First-principles data

GGA-PBEsol predicts that MnRu2Sb in Fm-3m has an atomic volume of 14.6 Å³/atom.

MACE-MPA-0 (machine-learned potential) gives CdYAl in P63/mmc, hexagonal an atomic volume of 22.9 Å³/atom.

r2SCAN meta-GGA gives LaCo2B2 in I4/mmm, tetragonal (-2% biaxial strain in the (001) plane) an atomic volume of 12.9 Å³/atom.

r2SCAN meta-GGA predicts that Ta2NbRu in P4/mmm, tetragonal has an atomic volume of 16.6 Å³/atom.

r2SCAN+D3(BJ)+SOC predicts that Ti3Ru in Immm has an atomic volume of 15.4 Å³/atom.

GFN1-xTB (tight binding) gives Al3PAs2 in P3m1, trigonal (+1.6% biaxial strain in the (0001) plane) an atomic volume of 22.0 Å³/atom.

MACE-MPA-0 (machine-learned potential) predicts that CsAlSeS in Ama2 has an atomic volume of 37.0 Å³/atom.

HSE06 hybrid DFT predicts that La2LuZr3Ga4 in C222, orthorhombic has an atomic volume of 24.5 Å³/atom.

GGA-PBEsol predicts that ScTi in P-6m2 (3 + 3 superlattice) has an atomic volume of 19.9 Å³/atom.

HSE06 hybrid DFT gives antiperovskite La3InO in Pm-3m an atomic volume of 26.2 Å³/atom.

r2SCAN meta-GGA predicts that TaAlW6 in P4/mmm, tetragonal has an atomic volume of 16.0 Å³/atom.

HSE06 hybrid DFT gives Y2ScMg in P4mm, tetragonal an atomic volume of 28.7 Å³/atom.

PET-OMat-S (machine-learned potential) gives La2Fe2Al2C in C2/m, monoclinic an atomic volume of 19.1 Å³/atom.

r2SCAN meta-GGA predicts that Ga3P2Sb in I-4m2, tetragonal (+0.8% biaxial strain in the (001) plane) has an atomic volume of 23.1 Å³/atom.

HISS predicts that MgYZn4 in Immm, orthorhombic has an atomic volume of 19.0 Å³/atom.

HSE06 hybrid DFT predicts that MnFe2Si in Fm-3m (+1.5% uniaxial strain along [001]) (remark: doubtful) has an atomic volume of 12.1 Å³/atom. Experiment gives unstrained MnFe2Si (Fm-3m) a volume of 10.92 Å³/atom (diffraction).

PET-OMAD-S+D3(BJ) (machine-learned potential) gives Hf3SSe5 in P31m, trigonal an atomic volume of 22.2 Å³/atom.

rVV10 predicts that Ge5SnS5Te in P3m1, trigonal has an atomic volume of 25.0 Å³/atom.

LAK predicts that PbSe2 in I4/mcm, tetragonal (at 1.5 GPa) has an atomic volume of 28.1 Å³/atom.

r2SCAN meta-GGA predicts that MgPtPdGe in Pmmm, orthorhombic has an atomic volume of 15.2 Å³/atom.

r2SCAN-L predicts that CdCu6In in P-6m2 has an atomic volume of 14.0 Å³/atom.

r2SCAN meta-GGA gives MgNbPt2 in P4/mmm, tetragonal an atomic volume of 15.8 Å³/atom.

r2SCAN+SOC predicts that Nb2VC3 in P4/mmm, tetragonal has an atomic volume of 10.6 Å³/atom.

MS-B86bl gives TaVSn2 in I4mm, tetragonal (at 3 GPa) an atomic volume of 20.1 Å³/atom.

r2SCAN meta-GGA predicts that HgGa4P4Se in R3m, rhombohedral has an atomic volume of 21.7 Å³/atom.

HSE06 hybrid DFT predicts that ScAgGa in Imm2, orthorhombic has an atomic volume of 18.7 Å³/atom.

r2SCAN meta-GGA predicts that ordered Ta0.5Nb0.5Ni2Al3 in I4/mmm, tetragonal has an atomic volume of 13.3 Å³/atom.

HSE06 hybrid DFT predicts that LaCuS2 in Pmma has an atomic volume of 24.8 Å³/atom. When LaCuS2 (P21/c) is measured, the volume is 20.86 Å³/atom (diffraction).

PET-OMAD-S (machine-learned potential) predicts that ordered CdGe0.5Si0.5AsP in C2, monoclinic has an atomic volume of 22.9 Å³/atom.

HISS gives CuAu-ordered CuInS2 in P-4m2 (+0.5% biaxial strain in the (001) plane) an atomic volume of 21.3 Å³/atom. Measurements on unstrained CuInS2 (I-42d) find a volume of 21.20 Å³/atom (diffraction).

MACE-MPA-0 (machine-learned potential) predicts that ordered Sr0.5Ca1.5SnO4 in Pm, monoclinic has an atomic volume of 14.0 Å³/atom.

r2SCAN+D3(BJ)-ATM predicts that pyrochlore Lu2Ti2O7 (+1% biaxial strain in the (001) plane) has an atomic volume of 11.4 Å³/atom.